Relaxed structures from a DFT study of Co on As's site in As2Se3 (P21/c)

They can include metastable forms and reference structures, such as a clean host or a free molecule. Learned potentials proposed many of the starting structures, and made any amorphous part.

A periodic cell (As23CoSe36, charge +1, atomic moments summing to 1.1 μB), relaxed in r2SCAN+rVV10 with forces of up to 0.32 eV/Å left:
60
Lattice="0 9.9959 0 0.1042 0 12.0943 12.9675 0 0.0064" pbc="T T T"
As 3.775 6.77 0.127
As 8.112 6.772 0.138
As 12.495 6.767 0.16
Se 0.087 8.871 1.133
Se 4.443 8.818 1.171
Se 8.779 8.828 1.154
Se 1.786 2.021 1.418
Se 6.274 1.993 1.463
Se 10.612 2.075 1.565
Se 6.593 5.924 1.845
Se 10.949 5.929 1.861
Se 2.242 5.986 1.853
As 10.343 8.048 2.84
As 1.673 8.115 2.832
As 5.997 8.031 2.852
As 0.472 3.046 3.217
As 4.875 2.996 3.217
As 9.125 3.056 3.251
Se 4.292 0.884 4.238
Se 8.536 0.893 4.164
Se 12.889 0.922 4.237
Se 0.289 7.055 4.547
Se 4.598 7.004 4.568
Se 8.962 7.001 4.567
Se 2.137 3.8 4.818
Se 6.421 3.783 4.906
Se 10.642 3.769 4.987
As 7.087 1.699 5.912
As 11.29 1.657 5.933
As 2.738 1.763 5.914
As 1.692 8.238 6.182
As 6.012 8.194 6.179
As 10.396 8.174 6.171
Se 2.349 6.17 7.202
Se 6.69 6.156 7.243
Se 11.044 6.136 7.251
Se 4.142 2.932 7.553
Se 8.577 2.915 7.572
Se 12.558 2.853 7.663
Se 0.185 9.087 7.903
Se 4.523 9.059 7.902
Se 8.857 9.059 7.868
As 3.895 6.947 8.892
As 12.628 6.947 8.896
As 8.245 6.966 8.906
Co 10.982 2.229 9.223
As 7.168 1.911 9.28
As 2.693 1.973 9.265
Se 2.08 4.082 10.248
Se 6.579 4.004 10.269
Se 10.788 4.238 10.353
Se 9.193 1.311 10.612
Se 11.16 7.888 10.609
Se 2.494 7.989 10.6
Se 6.843 8.003 10.617
Se 12.536 1.325 10.759
Se 4.265 1.177 10.925
As 0.502 3.248 11.901
As 4.98 3.217 11.957
As 9.356 3.293 12.06

A periodic cell (As23CoSe36, atomic moments summing to 1.9 μB), relaxed in r2SCAN+rVV10 with forces of up to 0.15 eV/Å left:
60
Lattice="0 9.9959 0 0.1042 0 12.0943 12.9675 0 0.0064" pbc="T T T"
As 3.77 6.753 0.16
As 8.123 6.756 0.16
As 12.419 6.77 0.165
Se 0.086 8.845 1.185
Se 4.438 8.803 1.196
Se 8.748 8.839 1.157
Se 1.97 1.987 1.534
Se 6.271 1.953 1.497
Se 10.639 1.962 1.564
Se 2.243 5.946 1.879
Se 6.594 5.905 1.863
Se 10.904 5.952 1.896
As 5.992 8.013 2.871
As 1.656 8.072 2.866
As 10.306 8.074 2.858
As 0.539 2.984 3.247
As 4.811 2.989 3.175
As 9.16 2.981 3.209
Se 4.237 0.887 4.225
Se 8.489 0.863 4.159
Se 12.926 0.864 4.248
Se 0.27 7.018 4.581
Se 4.584 6.992 4.584
Se 8.932 6.985 4.571
Se 6.362 3.784 4.846
Se 10.69 3.709 4.935
Se 2.129 3.795 4.886
As 11.29 1.605 5.93
As 6.99 1.718 5.874
As 2.755 1.762 5.967
As 10.357 8.133 6.192
As 1.669 8.213 6.212
As 5.998 8.18 6.201
Se 6.653 6.13 7.251
Se 10.987 6.095 7.287
Se 2.326 6.155 7.25
Se 8.457 2.923 7.426
Se 12.65 2.681 7.592
Se 4.196 2.95 7.562
Se 0.147 9.043 7.928
Se 4.5 9.05 7.916
Se 8.809 9.019 7.871
As 3.886 6.94 8.924
As 8.222 6.925 8.921
As 12.548 6.934 8.946
As 7.284 1.855 9.228
As 2.763 1.985 9.29
Co 11.41 2.425 9.539
Se 6.683 3.936 10.271
Se 2.249 4.109 10.307
Se 9.362 1.243 10.463
Se 10.84 4.383 10.628
Se 2.487 7.976 10.635
Se 6.827 7.956 10.637
Se 11.161 8.011 10.641
Se 4.332 1.151 10.927
Se 12.903 1.34 10.914
As 5.057 3.183 11.942
As 9.351 3.119 12.021
As 0.721 3.285 12.042

A periodic cell (As23CoSe36, charge -2, atomic moments summing to 1.9 μB), relaxed in r2SCAN+rVV10 with forces of up to 0.14 eV/Å left:
60
Lattice="0 9.9959 0 0.1042 0 12.0943 12.9675 0 0.0064" pbc="T T T"
As 12.311 6.735 0.107
As 8.093 6.772 0.132
As 3.699 6.675 0.155
Se 8.688 8.868 1.134
Se 4.36 8.744 1.173
Se 0.051 8.821 1.17
Se 6.268 1.912 1.449
Se 1.995 1.917 1.501
Se 10.672 1.96 1.536
Se 6.581 5.89 1.842
Se 2.16 5.877 1.856
Se 10.796 5.966 1.856
As 5.933 7.992 2.845
As 10.264 8.113 2.826
As 1.558 8.017 2.856
As 0.589 2.927 3.178
As 4.783 2.907 3.156
As 9.2 2.96 3.189
Se 4.246 0.818 4.244
Se 8.526 0.861 4.192
Se 12.971 0.856 4.267
Se 4.553 6.949 4.57
Se 0.172 6.975 4.578
Se 8.88 7.045 4.551
Se 2.215 3.777 4.79
Se 6.344 3.758 4.81
Se 10.722 3.734 4.884
As 6.997 1.725 5.885
As 2.708 1.761 5.951
As 11.452 1.746 6.052
As 1.588 8.176 6.186
As 5.931 8.167 6.196
As 10.285 8.225 6.173
Se 6.645 6.12 7.232
Se 10.894 6.161 7.233
Se 2.205 6.103 7.255
Se 8.459 2.946 7.425
Se 4.155 2.926 7.537
Se 12.781 2.969 7.559
Se 4.407 8.992 7.896
Se 0.104 9.064 7.899
Se 8.731 9.07 7.865
As 3.798 6.849 8.9
As 8.192 6.952 8.907
As 12.435 6.953 8.927
As 7.303 1.892 9.25
As 2.68 1.992 9.265
Co 11.416 2.217 9.373
Se 6.62 3.963 10.277
Se 2.212 4.109 10.276
Se 9.407 1.362 10.48
Se 11.016 4.364 10.549
Se 2.432 7.907 10.626
Se 6.76 7.949 10.617
Se 11.09 8.075 10.622
Se 4.293 1.128 10.872
Se 12.94 1.129 10.876
As 5.005 3.139 11.927
As 0.613 3.078 11.96
As 9.483 3.292 11.982

A periodic cell (As23CoSe36, charge -2), relaxed in r2SCAN+rVV10 with forces of up to 0.13 eV/Å left:
60
Lattice="0 9.9959 0 0.1042 0 12.0943 12.9675 0 0.0064" pbc="T T T"
As 8.063 6.749 0.111
As 12.37 6.752 0.117
As 3.614 6.691 0.168
Se 4.378 8.783 1.123
Se 8.69 8.833 1.113
Se 12.833 8.894 1.123
Se 2.037 1.826 1.305
Se 6.31 1.943 1.448
Se 10.637 1.911 1.605
Se 6.561 5.891 1.83
Se 2.052 5.999 1.815
Se 10.835 5.943 1.856
As 5.911 8.007 2.798
As 10.27 8.086 2.815
As 1.44 8.372 2.859
As 0.571 2.607 3.117
As 4.785 2.907 3.128
As 9.349 2.898 3.468
Se 0.151 0.517 4.135
Se 4.262 0.803 4.197
Se 8.479 0.789 4.276
Se 4.499 6.991 4.52
Se 8.888 7.011 4.545
Se 0.165 7.075 4.516
Se 2.131 3.691 4.692
Se 6.307 3.766 4.806
Se 10.908 3.414 5.187
As 2.7 1.72 5.882
As 6.916 1.719 5.891
As 5.92 8.168 6.141
As 1.576 8.224 6.15
As 10.286 8.221 6.155
As 11.544 1.569 6.901
Se 2.239 6.137 7.157
Se 6.603 6.133 7.204
Se 10.893 6.148 7.2
Se 8.363 2.983 7.412
Se 4.131 2.95 7.474
Se 13.007 3.143 7.768
Se 0.116 9.004 7.928
Se 4.412 9.004 7.864
Se 8.716 9.057 7.85
As 3.773 6.897 8.87
As 8.165 6.949 8.88
As 12.419 6.884 8.92
As 2.712 1.985 9.223
Co 11.323 2.522 9.209
As 7.312 1.934 9.292
Se 6.63 3.99 10.317
Se 2.282 4.088 10.303
Se 9.515 1.472 10.391
Se 12.753 1.366 10.631
Se 11.109 4.335 10.639
Se 2.392 7.941 10.582
Se 6.753 7.956 10.598
Se 11.055 7.991 10.59
Se 4.381 1.132 10.802
As 4.991 3.134 11.943
As 0.678 3.162 11.945
As 9.501 3.258 12.091

A periodic cell (As23CoSe36, charge -3, atomic moments summing to 1.1 μB), relaxed in r2SCAN+rVV10:
60
Lattice="0 9.9959 0 0.1042 0 12.0943 12.9675 0 0.0064" pbc="T T T"
As 12.3 6.72 0.042
As 3.749 6.754 0.138
As 8.176 6.812 0.094
Se 8.739 8.898 1.128
Se 4.443 8.803 1.177
Se 0.083 8.854 1.188
Se 6.184 1.968 1.54
Se 1.963 2.002 1.643
Se 10.748 1.725 1.699
Se 2.239 5.915 1.835
Se 6.637 5.911 1.79
Se 10.789 5.969 1.804
As 1.58 8.046 2.836
As 6.019 8.001 2.828
As 10.327 8.117 2.805
As 9.227 2.875 3.179
As 4.705 2.969 3.218
As 0.478 2.935 3.304
Se 8.427 0.835 4.227
Se 4.143 0.891 4.318
Se 12.932 0.868 4.456
Se 0.199 6.987 4.55
Se 4.609 6.979 4.542
Se 8.927 7.048 4.511
Se 6.312 3.795 4.842
Se 10.648 3.672 4.947
Se 2.055 3.846 4.929
As 6.927 1.75 5.907
As 2.65 1.834 6.05
As 10.365 8.272 6.11
As 11.337 1.704 6.215
As 6.001 8.178 6.173
As 1.563 8.264 6.174
Se 6.697 6.145 7.231
Se 10.869 6.184 7.185
Se 2.237 6.186 7.253
Se 8.393 2.946 7.45
Se 4.102 3.025 7.624
Se 8.776 9.112 7.775
Se 13.019 9.169 7.756
Se 12.406 2.987 7.877
Se 4.481 9.043 7.87
As 12.397 6.833 8.938
As 3.823 6.933 8.885
As 8.285 7.011 8.868
As 7.268 1.864 9.276
As 2.596 2.056 9.333
Co 11.262 2.655 10.002
Se 11.141 4.933 10.319
Se 9.384 1.167 10.382
Se 6.675 3.929 10.369
Se 2.18 4.154 10.404
Se 2.451 7.972 10.617
Se 6.835 7.998 10.579
Se 11.171 8.173 10.592
Se 4.213 1.163 10.936
Se 12.947 1.201 10.902
As 9.871 2.98 11.876
As 0.589 3.114 12.042
As 4.978 3.177 11.956

A periodic cell (As23CoSe36, charge -2, atomic moments summing to 1.9 μB), relaxed in r2SCAN+rVV10 with forces of up to 0.16 eV/Å left:
60
Lattice="0 9.9959 0 0.1042 0 12.0943 12.9675 0 0.0064" pbc="T T T"
As 0.536 3.146 0.02
As 12.332 6.735 0.087
As 3.752 6.754 0.128
As 8.146 6.82 0.096
Se 8.722 8.901 1.133
Se 0.101 8.812 1.183
Se 4.416 8.803 1.179
Se 6.211 1.956 1.546
Se 10.777 1.779 1.654
Se 1.957 1.975 1.653
Se 2.241 5.901 1.834
Se 6.61 5.924 1.792
Se 10.803 5.979 1.826
As 5.99 8.009 2.834
As 10.298 8.119 2.814
As 1.606 8.011 2.858
As 9.229 2.906 3.133
As 4.744 2.976 3.218
As 0.484 2.949 3.329
Se 8.46 0.862 4.195
Se 4.169 0.901 4.32
Se 12.915 0.876 4.452
Se 4.587 6.979 4.547
Se 8.904 7.044 4.512
Se 0.207 6.97 4.566
Se 6.338 3.811 4.837
Se 10.648 3.717 4.907
Se 2.08 3.834 4.933
As 6.969 1.768 5.89
As 11.279 1.729 6.142
As 2.686 1.831 6.06
As 10.337 8.244 6.111
As 1.58 8.227 6.192
As 5.977 8.191 6.166
Se 6.66 6.157 7.225
Se 10.853 6.172 7.204
Se 2.275 6.166 7.251
Se 8.408 2.998 7.444
Se 4.125 3.027 7.64
Se 12.484 2.925 7.775
Se 8.755 9.114 7.762
Se 13.028 9.076 7.834
Se 4.467 9.066 7.872
As 12.41 6.849 8.925
As 3.844 6.955 8.891
As 8.243 7.023 8.861
As 7.258 1.905 9.249
As 2.64 2.044 9.349
Co 11.275 2.561 9.882
Se 10.908 4.852 10.344
Se 9.322 1.156 10.384
Se 6.703 3.95 10.39
Se 2.182 4.137 10.423
Se 2.456 7.985 10.617
Se 6.816 8.02 10.585
Se 11.167 8.124 10.607
Se 4.253 1.169 10.949
Se 12.954 1.217 10.989
As 9.838 3.039 11.829
As 5.009 3.183 11.975

A periodic cell (As23CoSe36, charge +2, atomic moments summing to 1.8 μB), relaxed in r2SCAN+rVV10:
60
Lattice="0 9.9959 0 0.1042 0 12.0943 12.9675 0 0.0064" pbc="T T T"
As 9.066 3.427 0.087
As 3.804 6.752 0.116
As 8.143 6.844 0.136
As 12.464 6.782 0.119
Se 0.143 8.833 1.13
Se 4.44 8.79 1.198
Se 8.807 8.868 1.205
Se 1.635 2.032 1.269
Se 6.287 1.967 1.496
Se 10.585 2.136 1.529
Se 2.254 5.906 1.799
Se 6.639 5.918 1.823
Se 10.931 5.917 1.821
As 1.706 8.014 2.815
As 6.018 7.997 2.857
As 10.375 8.017 2.853
As 0.37 2.985 3.193
As 4.943 2.98 3.266
As 9.206 3.038 3.354
Se 8.65 0.849 4.238
Se 12.876 0.824 4.222
Se 4.389 0.848 4.265
Se 0.314 6.939 4.514
Se 4.663 6.916 4.572
Se 8.996 6.934 4.567
Se 2.095 3.698 4.768
Se 6.522 3.734 4.948
Se 10.773 3.677 5.111
As 11.311 1.472 5.933
As 7.119 1.611 5.93
As 2.786 1.697 5.897
As 1.771 8.099 6.1
As 6.058 8.145 6.165
As 10.415 8.114 6.171
Se 2.385 6.077 7.215
Se 11.041 6.124 7.333
Se 6.769 6.154 7.284
Se 4.204 2.914 7.502
Se 8.533 2.966 7.668
Se 0.272 9.034 7.781
Se 8.901 9.102 7.843
Se 4.537 9.016 7.861
Se 12.398 2.825 7.958
As 3.932 6.92 8.886
As 8.289 7.045 8.945
As 12.639 7.004 8.934
As 2.838 1.907 9.242
Co 10.398 2.443 9.236
As 6.974 2.013 9.316
Se 12.477 1.399 9.901
Se 2.131 4.01 10.222
Se 6.439 4.11 10.313
Se 10.469 4.42 10.435
Se 2.53 7.967 10.586
Se 6.855 8.074 10.629
Se 11.234 8.088 10.613
Se 8.931 1.415 10.758
Se 4.347 1.144 10.953
As 0.424 3.229 11.72
As 4.944 3.204 12.035

A periodic cell (As23CoSe36, charge +1, atomic moments summing to 1.1 μB), relaxed in r2SCAN+rVV10 with forces of up to 0.22 eV/Å left:
60
Lattice="0 9.9959 0 0.1042 0 12.0943 12.9675 0 0.0064" pbc="T T T"
As 3.796 6.762 0.121
As 8.13 6.798 0.134
As 12.516 6.754 0.151
Se 0.122 8.855 1.122
Se 4.455 8.811 1.171
Se 8.813 8.843 1.165
Se 1.735 2.007 1.377
Se 6.226 2.014 1.473
Se 10.579 2.086 1.553
Se 6.614 5.936 1.835
Se 10.954 5.922 1.841
Se 2.276 5.95 1.845
As 10.378 8.041 2.839
As 1.692 8.078 2.82
As 6.018 8.039 2.851
As 0.446 3.02 3.189
As 4.86 3.019 3.242
As 9.117 3.071 3.253
Se 8.493 0.901 4.137
Se 4.285 0.893 4.233
Se 12.87 0.887 4.189
Se 0.314 7.01 4.538
Se 4.629 6.994 4.566
Se 8.991 6.99 4.563
Se 2.077 3.76 4.835
Se 6.406 3.794 4.938
Se 10.65 3.731 4.999
As 11.228 1.568 5.851
As 2.726 1.73 5.92
As 7.096 1.705 5.918
As 10.436 8.139 6.17
As 1.723 8.198 6.164
As 6.036 8.194 6.174
Se 2.392 6.143 7.202
Se 11.059 6.107 7.275
Se 6.737 6.172 7.251
Se 4.12 2.912 7.56
Se 8.601 2.91 7.618
Se 12.485 2.561 7.699
Se 8.9 9.077 7.847
Se 0.225 9.041 7.889
Se 4.536 9.049 7.891
As 3.931 6.935 8.893
As 12.65 6.923 8.909
As 8.283 6.998 8.917
Co 10.807 2.256 9.178
As 2.675 1.933 9.266
As 7.118 1.953 9.301
Se 2.067 4.059 10.23
Se 6.505 4.044 10.275
Se 10.689 4.237 10.345
Se 9.126 1.325 10.64
Se 11.193 7.891 10.609
Se 2.52 7.978 10.589
Se 6.862 8.033 10.613
Se 12.457 1.353 10.717
Se 4.267 1.179 10.929
As 0.444 3.247 11.868
As 4.918 3.233 11.967
As 9.293 3.318 12.075

A periodic cell (As47CoSe72, atomic moments summing to 1.9 μB), relaxed in r2SCAN+rVV10:
120
Lattice="0.1042 9.9959 12.0943 -0.1042 9.9959 -12.0943 -12.9675 9.9959 -0.0064" pbc="T T T"
Se -2.47 12.027 -10.619
Se -6.434 15.916 -10.261
As -11.368 18.009 -9.249
As -3.886 13.018 -8.893
Se -4.513 10.887 -7.951
Se -0.156 10.902 -7.796
Se -12.773 16.992 -7.525
Se -8.431 16.998 -7.529
Se -6.676 13.81 -7.257
Se -2.354 13.76 -7.168
As -6.032 11.741 -6.249
As -10.297 21.757 -6.171
As -1.726 11.717 -6.06
As -2.709 8.228 -5.933
As -11.378 18.223 -5.926
As -7.041 18.222 -5.922
Se -2.086 6.184 -4.862
Se -10.713 16.174 -4.878
Se -6.368 16.182 -4.868
Se -2.075 16.207 -4.87
Se -4.569 12.961 -4.687
Se -8.872 12.947 -4.574
Se -8.891 22.983 -4.585
Se -0.434 12.96 -4.435
Se -4.259 9.089 -4.24
Se -12.891 19.077 -4.211
Se -8.555 19.072 -4.203
Se -4.25 19.122 -4.219
As -4.835 6.985 -3.204
As -0.492 6.957 -3.207
As -9.145 16.954 -3.208
As -4.8 16.999 -3.207
As -0.517 17.004 -3.191
As -5.749 11.908 -2.878
As -10.323 21.98 -2.873
As -5.986 21.97 -2.855
As -10.294 11.958 -2.847
Co -1.679 12.312 -2.545
Se -2.246 4.102 -1.849
Se -6.386 13.971 -1.829
Se -10.854 14.077 -1.833
Se -2.388 14.374 -1.765
Se -10.902 24.077 -1.843
Se -3.681 11.296 -1.598
Se -6.234 8.021 -1.485
Se -1.904 7.956 -1.482
Se -10.552 17.967 -1.485
Se -6.229 17.979 -1.48
Se -1.896 18.073 -1.474
Se -0.138 11.143 -1.308
Se -0.091 1.203 -1.166
Se -8.712 11.154 -1.202
Se -8.754 21.178 -1.205
Se -4.412 21.198 -1.182
As -8.008 13.178 -0.158
As -12.44 23.152 -0.178
As -8.107 23.227 -0.151
As -3.762 3.256 -0.131
As -12.397 13.246 -0.124
As -3.695 13.246 -0.106
As -4.836 6.787 0.106
As -0.513 6.756 0.134
As -9.165 16.738 0.121
As -4.827 16.766 0.125
As -0.528 16.781 0.11
As -9.17 26.737 0.124
Se -4.183 8.848 1.133
Se -12.819 18.817 1.148
Se -8.522 8.794 1.177
Se -8.508 18.788 1.169
Se -4.193 18.812 1.186
Se -12.83 28.811 1.185
Se -6.669 11.943 1.47
Se -11.042 12.006 1.501
Se -2.276 12.038 1.492
Se -11.019 21.978 1.453
Se -6.708 22.004 1.45
Se -10.683 15.899 1.842
Se -6.34 15.896 1.835
Se -2.034 15.923 1.835
Se -10.698 25.889 1.83
Se -2.046 5.938 1.853
As -6.935 8.028 2.838
As -2.617 8.074 2.823
As -11.263 18.025 2.832
As -6.945 18.005 2.842
As -2.61 18.035 2.846
As -12.449 13.003 3.244
As -8.076 12.989 3.178
As -3.732 13.025 3.197
As -12.407 23.007 3.182
As -8.134 23.007 3.163
Se -8.684 10.89 4.204
Se -4.323 10.902 4.193
Se -0.028 10.9 4.207
Se -8.688 20.886 4.18
Se -4.01 7.043 4.555
Se -12.675 17.013 4.556
Se -8.351 16.985 4.562
Se -4.008 17.004 4.568
Se -6.505 13.789 4.834
Se -10.828 23.791 4.85
Se -10.837 13.801 4.865
Se -2.186 13.811 4.876
As -5.85 11.749 5.905
As -1.533 11.759 5.926
As -10.188 21.744 5.912
As -2.622 8.264 6.169
As -11.271 18.228 6.16
As -6.96 18.22 6.158
Se -10.643 16.178 7.228
Se -6.293 16.18 7.219
Se -4.476 12.989 7.512
Se -0.14 12.991 7.527
Se -12.772 19.105 7.877
Se -8.468 19.07 7.878
As -9.059 16.956 8.886
As -1.55 11.979 9.251
Se -6.478 14.09 10.236
Se -10.45 17.979 10.615

A periodic cell (As47CoSe72, charge +2, atomic moments summing to 1.9 μB), relaxed in r2SCAN+rVV10:
120
Lattice="0.1042 9.9959 12.0943 -0.1042 9.9959 -12.0943 -12.9675 9.9959 -0.0064" pbc="T T T"
Se -12.9 18.873 -10.869
Se -2.474 12.029 -10.65
Se -6.452 15.92 -10.287
As -11.345 17.998 -9.225
As -3.922 13.039 -8.971
Se -4.581 10.872 -8.071
Se -0.12 10.854 -7.944
Se -12.763 16.965 -7.526
Se -8.427 16.959 -7.523
Se -2.384 13.695 -7.215
Se -6.541 13.824 -7.211
As -1.82 11.536 -6.345
As -6.033 11.64 -6.337
As -10.331 21.715 -6.173
As -2.671 8.169 -5.945
As -11.374 18.191 -5.915
As -7.051 18.195 -5.913
Se -10.727 16.134 -4.881
Se -2.093 6.14 -4.836
Se -2.044 16.143 -4.847
Se -6.4 16.161 -4.828
Se -8.89 12.979 -4.592
Se -4.511 13.009 -4.558
Se -8.943 22.929 -4.553
Se -0.715 12.578 -4.452
Se -4.214 9.118 -4.277
Se -12.894 19.039 -4.201
Se -8.575 19.041 -4.198
Se -4.218 19.058 -4.205
As -0.491 6.931 -3.191
As -4.801 7.038 -3.197
Co -2.594 12.436 -3.193
As -9.169 16.928 -3.201
As -4.82 16.966 -3.181
As -0.487 17.003 -3.2
As -10.295 11.954 -2.85
As -5.988 12.013 -2.846
As -10.371 21.989 -2.818
As -6.001 21.975 -2.84
Se -10.949 24.228 -2.046
Se -2.227 4.079 -1.866
Se -10.856 14.072 -1.854
Se -6.492 14.081 -1.793
Se -3.907 11.343 -1.555
Se -1.857 14.026 -1.611
Se -1.875 7.971 -1.458
Se -6.205 8.078 -1.485
Se -10.571 17.947 -1.471
Se -6.225 17.971 -1.462
Se -1.89 18.049 -1.492
Se -0.054 1.182 -1.169
Se -8.676 11.176 -1.208
Se -8.767 21.247 -1.172
Se -4.432 21.191 -1.178
As -12.581 23.781 -0.367
As -3.762 3.259 -0.162
Se -12.466 21.404 -0.239
As -12.384 13.237 -0.133
As -8.089 13.218 -0.113
As -8.082 23.299 -0.147
As -3.58 13.244 0.009
As -0.554 6.656 0.124
As -4.831 6.799 0.096
As -9.155 16.723 0.114
As -4.814 16.743 0.118
As -0.467 16.873 0.11
As -9.147 26.791 0.11
Se -8.515 8.827 1.206
Se -4.185 8.833 1.17
Se -12.87 18.677 1.208
Se -8.497 18.769 1.163
Se -4.148 18.78 1.171
Se -6.684 22.034 1.426
Se -10.99 12.024 1.481
Se -6.68 12.008 1.485
Se -2.405 11.95 1.611
Se -10.961 21.697 1.567
Se -2.102 5.868 1.843
Se -10.637 15.845 1.847
Se -6.32 15.876 1.834
Se -1.952 15.893 1.807
Se -10.682 25.904 1.797
As -11.246 17.948 2.849
As -6.924 17.986 2.829
As -2.587 17.982 2.839
As -6.934 8.015 2.853
As -2.63 7.995 2.851
As -12.419 13.012 3.21
As -8.103 13.008 3.227
As -12.484 22.816 3.175
As -8.005 23.069 3.19
As -3.846 13.022 3.305
Se -8.697 10.882 4.217
Se -4.407 10.882 4.247
Se -8.488 20.931 4.249
Se -0.113 10.773 4.279
Se -4.034 6.964 4.574
Se -12.644 16.949 4.576
Se -8.323 16.982 4.561
Se -3.987 16.954 4.554
Se -10.858 23.697 4.743
Se -10.878 13.781 4.909
Se -6.545 13.782 4.906
Se -2.187 13.766 4.898
As -10.143 21.717 5.904
As -5.909 11.727 5.973
As -1.602 11.707 5.979
As -11.259 18.238 6.135
As -6.92 18.217 6.144
As -2.621 8.177 6.168
Se -10.587 16.218 7.218
Se -6.26 16.2 7.239
Se -0.138 12.93 7.514
Se -4.489 12.974 7.531
Se -12.775 19.095 7.848
Se -8.432 19.119 7.841
As -9.022 17.025 8.882
As -1.534 11.943 9.263
Se -6.471 14.118 10.226
Se -10.43 18.04 10.604

A periodic cell (As47CoSe72, charge -2, atomic moments summing to 1.9 μB), relaxed in r2SCAN+rVV10:
120
Lattice="0.1042 9.9959 12.0943 -0.1042 9.9959 -12.0943 -12.9675 9.9959 -0.0064" pbc="T T T"
Se -2.473 12.043 -10.639
Se -6.457 15.943 -10.259
As -11.438 18.048 -9.266
As -3.879 13.035 -8.9
Se -4.527 10.912 -7.948
Se -0.092 10.899 -7.915
Se -12.814 17.021 -7.519
Se -8.452 17.03 -7.527
Se -6.677 13.822 -7.266
Se -2.306 13.765 -7.237
As -6.015 11.774 -6.22
As -10.326 21.789 -6.187
As -1.595 11.758 -6.078
As -2.736 8.268 -5.923
As -7.048 18.244 -5.922
As -11.418 18.269 -5.931
Se -2.103 6.216 -4.858
Se -10.739 16.217 -4.883
Se -6.386 16.198 -4.865
Se -2.136 16.203 -4.872
Se -4.533 12.984 -4.691
Se -8.858 12.981 -4.579
Se -0.292 12.981 -4.551
Se -8.932 22.98 -4.583
Se -4.279 9.108 -4.224
Se -12.915 19.119 -4.202
Se -8.567 19.097 -4.208
Se -4.271 19.129 -4.22
As -4.863 6.998 -3.2
As -0.517 6.995 -3.201
As -9.167 16.983 -3.211
As -4.812 17.005 -3.196
As -0.594 16.998 -3.182
As -5.708 11.942 -2.869
As -10.267 11.985 -2.861
As -6.021 21.995 -2.853
As -10.427 22.015 -2.85
Co -1.654 12.249 -2.738
Se -10.85 14.106 -1.868
Se -2.262 4.119 -1.843
Se -6.384 14.02 -1.836
Se -10.893 24.135 -1.835
Se -3.637 11.381 -1.611
Se -2.084 14.404 -1.603
Se -6.269 8.024 -1.486
Se -1.925 7.987 -1.476
Se -10.561 17.994 -1.478
Se -6.237 17.996 -1.471
Se -1.945 18.115 -1.477
Se -0.102 11.169 -1.256
Se -0.083 1.229 -1.177
Se -8.689 11.186 -1.22
Se -8.8 21.191 -1.212
Se -4.436 21.214 -1.191
As -7.977 13.213 -0.172
As -12.469 23.118 -0.153
As -8.17 23.231 -0.154
As -3.782 3.265 -0.129
As -12.368 13.273 -0.144
As -3.559 13.326 -0.118
As -4.86 6.806 0.105
As -0.526 6.792 0.133
As -0.617 16.737 0.075
As -9.167 16.756 0.122
As -4.814 16.782 0.129
As -9.214 26.735 0.133
Se -4.201 8.877 1.114
Se -12.805 18.847 1.147
Se -8.561 8.805 1.168
Se -8.523 18.807 1.179
Se -4.223 18.844 1.202
Se -12.905 28.806 1.175
Se -10.975 12.033 1.423
Se -6.638 11.958 1.441
Se -6.74 22.02 1.444
Se -2.244 11.986 1.516
Se -10.972 21.966 1.51
Se -2.061 5.973 1.846
Se -10.685 15.91 1.835
Se -6.342 15.914 1.834
Se -2.111 15.945 1.832
Se -10.739 25.912 1.842
As -6.969 8.059 2.831
As -2.651 8.104 2.816
As -11.297 18.025 2.849
As -6.959 18.016 2.849
As -2.624 18.073 2.855
As -12.386 13.003 3.182
As -8.065 12.979 3.162
As -3.71 12.997 3.167
As -12.372 23.004 3.175
As -8.154 23.012 3.168
Se -8.662 10.889 4.203
Se -4.33 10.904 4.216
Se -0.005 10.917 4.248
Se -8.685 20.897 4.209
Se -4.043 7.068 4.543
Se -12.714 17.009 4.56
Se -8.365 16.991 4.569
Se -4.027 17.034 4.578
Se -10.757 13.823 4.78
Se -6.5 13.803 4.82
Se -2.198 13.814 4.878
Se -10.824 23.81 4.874
As -5.875 11.766 5.905
As -1.537 11.775 5.937
As -10.187 21.765 5.93
As -2.645 8.271 6.163
As -11.312 18.219 6.169
As -6.99 18.233 6.174
Se -10.718 16.16 7.248
Se -6.318 16.188 7.227
Se -4.499 13.005 7.517
Se -0.146 13.016 7.535
Se -12.819 19.101 7.876
Se -8.518 19.052 7.884
As -9.123 16.926 8.894
As -1.551 12.002 9.253
Se -6.511 14.106 10.247
Se -10.495 17.974 10.622
